Task: estimate the DFT-PBEsol result for tetragonal LiInO2 (+1.5% biaxial strain in the (001) plane).
Answer: lattice strain Δd/d0 of the (001) planes -2.154 %

Task: estimate the DFT (LDA) result for erniggliite (Tl2As2SnS6) (+2.4% biaxial strain in the (0001) plane).
Answer: effective mass of electrons 0.49 mₑ

Q: What does r2SCAN+rVV10 give for TiTaRuCo5 (space group Pmm2) (+2% biaxial strain in the (100) plane)?
A: The DOS within ~0.2 eV of EF is 0.977 states/eV per atom.

Q: What does DFT-PBEsol give for ZrTaSi2 (space group Pm)?
A: The ⟨d⟩ from the Ta site to its 7 NNs is 2.670 angstrom.

Task: estimate the PBE+D3(BJ) result for rhombohedral ScB5N6 (space group R32) (remark: doubtful).
Answer: hole conductivity effective mass (directional harmonic mean) 2.674 mₑ

Q: What does DFT-r2SCAN give for anti-CdCl2-type Cs2O (space group R-3m) (+2.4% biaxial strain in the (0001) plane, other dimensions held)?
A: The mean nearest-neighbor separation is 2.881 angstrom, the minimum distance from Cs to its nearest neighbors is 2.881 angstrom and the longest Cs bond length in the first coordination shell is 2.881 angstrom.

Q: What does vdW-DF give for Fe2Co2PtNi (space group Amm2) (+2% biaxial strain in the (001) plane)?
A: The calculated band gap is 0.00 eV.

Task: estimate the GW (G₀W₀@PBE) result for 1T-HfSe2 (space group P-3m1).
Answer: calculated band gap 0.93 eV
In the lab, HfSe2 (P-3m1) shows a band gap of 1.22 eV (CdI2-type layered hexagonal, single crystal, 300 K, optical absorption).

Q: What does DFT-PBEsol give for rhombohedral CdGePAs (space group R3m) (-1% uniaxial strain along [0001])?
A: The average strain perpendicular to the loading direction is 0.313 %.

Q: What does MACE-MPA-0+D3(BJ) (machine-learned potential) give for BaSrHfTiO6 (space group Pmmm) (-1% uniaxial strain along [001])?
A: The V/N is 13.3 Å3/atom.

Q: What does DFT-PBE give for an isolated sheet of CdSn5O6 (on the lattice of MgSn5O6) (remark: doubtful)?
A: The ionisation energy is 4.55 eV.

Task: estimate the PET-OMat-S (machine-learned potential) result for rhombohedral Mo2N (space group R-3m).
Answer: V/N 12.1 Å3/atom
Experiment gives Mo2N (I41/amd) a volume of 11.76 Å³/atom (diffraction).